| Crystal | Space group | Case | measured | Functional | Remark | Atomic volume [Å³ per atom] |
|---|---|---|---|---|---|---|
| SnHf2 | I4/mcm | - | - | r2SCAN meta-GGA | - | 22.0 |
| RbCuMnTe2 | I-4m2 | +2.4% uniaxial strain along [001] | - | r2SCAN meta-GGA | - | 29.7 |
| V5Zr4 | I4/mmm | in the ferromagnetic phase | - | DFT (PBEsol) | - | 16.9 |
| Ni2ZrSi2 | I4/mmm | under biaxial strain of +1% in the (100) plane | unstrained Ni2ZrSi2 (I4/mmm): volume 13.61 Å³/atom (diffraction) | HSE12 | - | 13.6 |
| Al4Ga3InSe8 | P3m1 | - | - | rev-vdW-DF2 | - | 25.6 |
| ZnPbTi4N2 | P-6m2 | -0.8% biaxial strain in the (0001) plane | - | DFT (PBEsol) | - | 13.6 |
| Al2Ga5P3Sb4 | R3m | under biaxial strain of +1% in the (0001) plane | - | MACE-MPA-0 (machine-learned potential) | - | 26.1 |
| Cu2HgSiS2Te2 | Fmm2 | - | - | DFT (PBEsol) | - | 23.0 |
| Al5Ni3PtCo | P4mm | P4mm site ordering, fraction of unlike pairs = 18% | - | DFT (PBEsol) | - | 12.2 |
| COSe | R3m | - | - | r2SCAN+D3(BJ) | - | 23.0 |
| TiPt | R-3m | - | TiPt (Pm-3m): volume 16.26 Å³/atom (diffraction) | DFT (PBEsol) | - | 15.3 |
| RbBrCl2 | R-3m | under biaxial strain of +2% in the (0001) plane | - | DFT-LDA | - | 28.1 |
| Mo3SSe5 | Cm | under biaxial strain of +0.75% in the (001) plane | - | MACE-MPA-0+D3(BJ) (machine-learned potential) | - | 20.0 |
| CSe2 | Pnma | - | - | BEEF-vdW | - | 37.5 |
| AlPTe2Se2 | P1 | - | - | AM05 | - | 29.8 |
| ordered Ge2.5Si0.5C2 | Imm2 | at 3 gigapascals | - | DFT (PBEsol) | - | 13.4 |
| Au5Ta | P4/mmm | under uniaxial strain of -1.5% in the [100] direction | - | DFT (PBEsol) | - | 17.2 |
| Fe3CrNb2 | P6_3/mmc | under uniaxial strain of +2.4% in the [0001] direction | - | r2SCAN meta-GGA | doubtful | 13.9 |
| Ga6InSb7 | R3 | - | - | DFT (PBEsol) | - | 29.4 |
| MoNb2Se4Te2 | P-6m2 | - | - | r2SCAN+rVV10 | - | 24.0 |
| ordered Ga0.5Al0.5P | P3m1 | - | - | PET-OMat-S+D3(BJ) (machine-learned potential) | - | 20.2 |
| Ir3Cr | Pm-3m | - | - | DFT (PBEsol) | - | 13.5 |
| W3Sn | Pm-3n | - | - | DFT (PBEsol) | - | 16.5 |
| Sb3S4 | P6_3/m | - | - | PET-OMAD-S (machine-learned potential) | - | 23.7 |
| Co2NiO3 | P-3m1 | - | - | DFT (PBEsol) | not the ground state | 8.7 |
| CO2 | C2/c | - | CO2 (Pa-3): volume 14.82 Å³/atom (150 K, diffraction) | r2SCAN+D3(BJ) | - | 15.3 |
| alpha-Bi2O3 | P21/c | -1% uniaxial strain along [100] | unstrained Bi2O3 (P21/c): volume 16.47 Å³/atom (diffraction) | r2SCAN meta-GGA | - | 16.6 |
| Zn2Ag2Sr3P4 | P-3m1 | under biaxial strain of -1.2% in the (10-10) plane | - | PET-OMat-S (machine-learned potential) | - | 22.4 |
| NaAs3O4I2 | Amm2 | at 2 gigapascals | - | HSE06 hybrid DFT | - | 17.0 |
| Ruddlesden-Popper Zr3Ba4S10 | I4/mmm | under uniaxial strain of -3% in the [110] direction | - | PBE0 | - | 25.9 |
| C10H6Al2F4N4 | C2/m | - | - | HSE06+D3 | - | 12.1 |
| BiAuCa | P6_3/mmc | - | BiAuCa (F-43m): volume 26.80 Å³/atom (diffraction) | DFT-LDA | - | 25.3 |